First-principles data

According to DFT-r2SCAN, Sr$_{2}$SnTe$_{3}$Se (Ama2, orthorhombic) has an electron band mass of 0.42 m_0.
According to r2SCAN+rVV10, zinc tungsten oxide (I4$_{1}$/a, tetragonal) (remark: doubtful: it relaxed to a cell whose proportions differ from the given one's by over 8%) has an atomic volume of 10.9 Å^3/atom. In experiments on ZnWO4 (P2/c), the volume is 11.03 Å³/atom (diffraction).
According to DFT-PBEsol, AlBSb2 (Pmn21) has a lowest Γ-point phonon frequency excluding acoustic modes (imaginary reported as negative) of 26.56 cm^-1.
At the DFT-HSE06 level, Sr4CdS5 (I4/mmm) shows a C13 of 24.82 GPa, a C33 of 116.0 GPa, a C44 of 26.82 GPa, a Poisson's ratio ν$_{H}$ in the Hill approximation of 0.243, an aggregate compressional wave velocity V$_{P}$ of 4.972 km/s and a polycrystalline transverse sound velocity of 2.897 km/s.
According to DFT-PBEsol, MgHfZrPd (P4mm, tetragonal) (remark: doubtful: it relaxed to a cell whose proportions differ from the given one's by over 8%) has an atomic volume of 19.4 Å^3/atom.
At the r2SCAN+D3(BJ) level, TaReS$_{3}$Te (P3m1, trigonal) shows a formation energy from the elements of -0.72 eV atom⁻¹.
According to DFT-r2SCAN, CaYSn$_{2}$ (Amm2, orthorhombic) has an electron-phonon interaction constant lambda of 0.514 and an electron MFP at 300 K of 4.846 nm.
According to HSE06+D3(BJ), AsP$_{3}$O$_{4}$F$_{4}$ (P1, triclinic) (remark: doubtful: it relaxed to a cell whose proportions differ from the given one's by over 8%) has a theoretical smallest direct gap of 5.342 eV.
According to DFT-HSE06, Nb4Au3 (P6/mmm) has a formation energy from the elements of 0.06 eV atom⁻¹.
According to DFT-r2SCAN, TiV$_{2}$WN$_{4}$ (P3m1, trigonal) (in the unit cell of TiTa$_{2}$WN$_{4}$) has a mean nearest-neighbor separation of 2.151 Å and an avg. NN distance at the V site (6 neighbors) of 2.172 Å.
According to N12, ordered Cd$_{0.25}$Zn$_{0.25}$Hg$_{0.5}$Se$_{0.25}$Te$_{0.75}$ (Cm, monoclinic) has an atomic volume of 31.8 Å^3/atom.
At the vdW-DF-C09 level, CsNaHgSe2 (I-4m2) (remark: without LO-TO splitting) shows a highest-frequency Γ mode without LO–TO splitting of 240 cm^-1.
According to N12, PbMnF$_{6}$ (R-3m, rhombohedral) has a formation energy from the elements of -2.42 eV atom⁻¹.
According to DFT-r2SCAN, ordered In$_{0.25}$Al$_{0.75}$Sb$_{0.5}$As$_{0.5}$ (Cm, monoclinic) has an atomic volume of 27.4 Å^3/atom.
At the PET-OMat-S (machine-learned potential) level, AuInBi (P6$_{3}$mc, hexagonal) shows a lowest Γ-point phonon frequency excluding acoustic modes (imaginary reported as negative) of 20.10 cm^-1.
According to PET-OMAD-S (machine-learned potential), Zr$_{2}$AgAl (P4/mmm, tetragonal) (+1.5% [110] uniaxial strain) has a strain-induced change in total energy of 1.588 meV/atom and a uniaxial normal stress (compression negative) of 1.852 GPa.
At the GW (G0W0 from r2SCAN) level, AgHg$_{2}$AlTe$_{4}$ (I-42m, tetragonal) (under an applied pressure of 1.5 GPa) shows a theoretical smallest direct gap of 1.046 eV.
At the r2SCAN+D3(BJ)-ATM+SOC level, LaPtIn3 (I4mm) (+2% biaxial strain in the (001) plane) shows a D(E) averaged from about 0.2 eV below to about 0.2 eV above E$_{F}$ of 0.462 states/eV per atom, a strain-induced change in total energy of 0.931 meV/atom and an average in-plane stress (σ$_{xx}$ + σ$_{yy}$)/2 (tensile > 0) of 0.450 GPa.
At the DFT (LDA) level, Heusler FeCo$_{2}$Ge (uniaxially strained by +2.4% along [110], zero transverse strain) shows a net spin moment of 1.24 Bohr magnetons per atom. As measured, unstrained FeCo2Ge (full-Heusler, Fm-3m) has a saturation moment per atom of 1.385 μB.
According to PBEsol+SOC, CaIrPtO6 (P312) has a net spin moment of 0.24 Bohr magnetons per atom.
At the DFT-PBEsol level, ZnScGaSe$_{3}$Te (P1, triclinic) (in the unit cell of ZnAlGaSe$_{3}$Te) shows a lowest Γ-point phonon frequency excluding acoustic modes (imaginary reported as negative) of 51.44 cm^-1, an average electronic part of the relative permittivity of 8.607 and a long-wavelength refractive index n$_{∞}$ averaged over polarisation directions of 2.934.
At the DFT-r2SCAN level, Ge$_{5}$Si$_{2}$C (Cmm2, orthorhombic) (under an applied pressure of 16 GPa) shows an atomic volume of 16.6 Å^3/atom.
At the DFT-r2SCAN level, Nb2TiSiC4 (P3m1) (+0.8% uniaxial strain along [11-20]) (remark: without LO-TO splitting) shows a highest-frequency Γ mode without LO–TO splitting of 731 cm^-1.
At the r2SCAN+rVV10 level, LaRuSi$_{3}$ (I4mm, tetragonal) (remark: doubtful: it includes the strain energy of another functional's geometry) shows a formation energy from the elements of -0.74 eV atom⁻¹.
According to DFT (LDA), cubic strontium difluoride (Fm-3m, cubic) has an atomic volume of 15.2 Å^3/atom. In the lab, SrF2 (Fm-3m) shows a volume of 16.26 Å³/atom (diffraction).
At the HISS level, ordered Hf$_{0.25}$Ti$_{0.5}$Zr$_{0.25}$N (P3m1, trigonal) shows a theoretical electronic band gap of 0.00 eV.
At the MS0 level, Ta$_{3}$Rh (Fm-3m, cubic) shows a theoretical electronic band gap of 0.00 eV. Experiment gives Ta3Rh (A15, Pm-3n) a band gap of 0 eV (a metal, no gap).
According to r2SCAN+D4, K$_{2}$MgCl$_{2}$I$_{2}$ (I4/mmm, tetragonal) has an atomic volume of 31.4 Å^3/atom.
According to MACE-MPA-0 (machine-learned potential), Sr2IrCu (R3m) has a lowest Γ-point phonon frequency excluding acoustic modes (imaginary reported as negative) of 78.53 cm^-1.
At the DFT (LDA) level, zinc metagermanate (Amm2, orthorhombic) (+2% [010] uniaxial strain) shows an atomic volume of 13.8 Å^3/atom.
According to DFT-HSE06, CsBaHgSb (F-43m, cubic) has a theoretical smallest direct gap of 1.534 eV.
At the DFT (LDA) level, ZrNi$_{4}$Sn (F-43m, cubic) shows a formation energy from the elements of -0.45 eV atom⁻¹.